DFT results

Formula	Symmetry	Method	Result	expt.
LaYAu2	P4/mmm	r2SCAN meta-GGA	Drude plasma frequency 4.70 eV; √⟨v_F²⟩ 5.67 ×10⁵ m/s; ρ_0λ product 13.6 ×10⁻¹⁶ Ω m²; minimum plasma energy ħω_p 3.46 eV; highest plasma frequency ω_p in any direction 5.21 eV; electrical resistivity times electron mean free path (ρ·λ) for transport along the best axis 11.4 ×10⁻¹⁶ Ω m²	-
DyZnAl	P63/mmc	r2SCAN meta-GGA	Drude plasma frequency 4.26 eV; √⟨v_F²⟩ 4.72 ×10⁵ m/s; ρ_0λ product 14.9 ×10⁻¹⁶ Ω m²; minimum plasma energy ħω_p 3.44 eV; highest plasma frequency ω_p in any direction 4.62 eV; electrical resistivity times electron mean free path (ρ·λ) for transport along the best axis 13.8 ×10⁻¹⁶ Ω m²	-
Th3In5	Cmcm	r2SCAN meta-GGA	Drude plasma frequency 2.50 eV; √⟨v_F²⟩ 3.67 ×10⁵ m/s; ρ_0λ product 31.0 ×10⁻¹⁶ Ω m²; minimum plasma energy ħω_p 2.27 eV; highest plasma frequency ω_p in any direction 2.89 eV; electrical resistivity times electron mean free path (ρ·λ) for transport along the best axis 23.9 ×10⁻¹⁶ Ω m²	-
Pd2PtGa8	C2/m	r2SCAN meta-GGA	Drude plasma frequency 4.82 eV; √⟨v_F²⟩ 8.21 ×10⁵ m/s; ρ_0λ product 18.2 ×10⁻¹⁶ Ω m²; minimum plasma energy ħω_p 3.77 eV; highest plasma frequency ω_p in any direction 5.78 eV; electrical resistivity times electron mean free path (ρ·λ) for transport along the best axis 13.5 ×10⁻¹⁶ Ω m²	-
Sc2Ni	P-62m	r2SCAN meta-GGA	Drude plasma frequency 2.33 eV; √⟨v_F²⟩ 1.82 ×10⁵ m/s; ρ_0λ product 19.4 ×10⁻¹⁶ Ω m²; minimum plasma energy ħω_p 1.39 eV; highest plasma frequency ω_p in any direction 3.53 eV; electrical resistivity times electron mean free path (ρ·λ) for transport along the best axis 9.47 ×10⁻¹⁶ Ω m²	-
PdTe2 (palladium ditelluride)	Pa-3	r2SCAN meta-GGA	Drude plasma frequency 3.14 eV; √⟨v_F²⟩ 4.39 ×10⁵ m/s; ρ_0λ product 24.4 ×10⁻¹⁶ Ω m²	PdTe2 (P-3m1): plasma energy 4.5 eV (roughly, in the basal plane, at a low temperature, from the optical conductivity's spectral weight, on a single crystal)
Sr2Ir5Ga4	Fmmm	r2SCAN meta-GGA	Drude plasma frequency 3.36 eV; √⟨v_F²⟩ 3.79 ×10⁵ m/s; ρ_0λ product 19.7 ×10⁻¹⁶ Ω m²; minimum plasma energy ħω_p 2.09 eV; highest plasma frequency ω_p in any direction 4.77 eV; electrical resistivity times electron mean free path (ρ·λ) for transport along the best axis 11.1 ×10⁻¹⁶ Ω m²	-
Sr2CaGe2	P4/mbm	r2SCAN meta-GGA	Drude plasma frequency 1.91 eV; √⟨v_F²⟩ 2.56 ×10⁵ m/s; ρ_0λ product 39.4 ×10⁻¹⁶ Ω m²; minimum plasma energy ħω_p 1.18 eV; highest plasma frequency ω_p in any direction 2.85 eV; electrical resistivity times electron mean free path (ρ·λ) for transport along the best axis 19.7 ×10⁻¹⁶ Ω m²	-
In3Sn	P4/mmm	r2SCAN meta-GGA	Drude plasma frequency 9.73 eV; √⟨v_F²⟩ 14.6 ×10⁵ m/s; ρ_0λ product 7.86 ×10⁻¹⁶ Ω m²; minimum plasma energy ħω_p 9.55 eV; highest plasma frequency ω_p in any direction 9.81 eV; electrical resistivity times electron mean free path (ρ·λ) for transport along the best axis 7.69 ×10⁻¹⁶ Ω m²	-
NiIrSe4	P2/m	r2SCAN+rVV10	Drude plasma frequency 3.17 eV; √⟨v_F²⟩ 4.66 ×10⁵ m/s; ρ_0λ product 24.8 ×10⁻¹⁶ Ω m²; minimum plasma energy ħω_p 2.06 eV; highest plasma frequency ω_p in any direction 3.91 eV; electrical resistivity times electron mean free path (ρ·λ) for transport along the best axis 17.8 ×10⁻¹⁶ Ω m²	-
anti-Th3P4-type Tb4Bi3	-	r2SCAN+rVV10	Drude plasma frequency 1.44 eV; √⟨v_F²⟩ 2.01 ×10⁵ m/s; ρ_0λ product 53.8 ×10⁻¹⁶ Ω m²; transport spin polarization P_t 34 %	-
Ca2RhCuN	P4/mmm	r2SCAN meta-GGA	Drude plasma frequency 4.65 eV; √⟨v_F²⟩ 6.38 ×10⁵ m/s; ρ_0λ product 15.2 ×10⁻¹⁶ Ω m²; minimum plasma energy ħω_p 2.69 eV; highest plasma frequency ω_p in any direction 7.10 eV; electrical resistivity times electron mean free path (ρ·λ) for transport along the best axis 6.80 ×10⁻¹⁶ Ω m²	-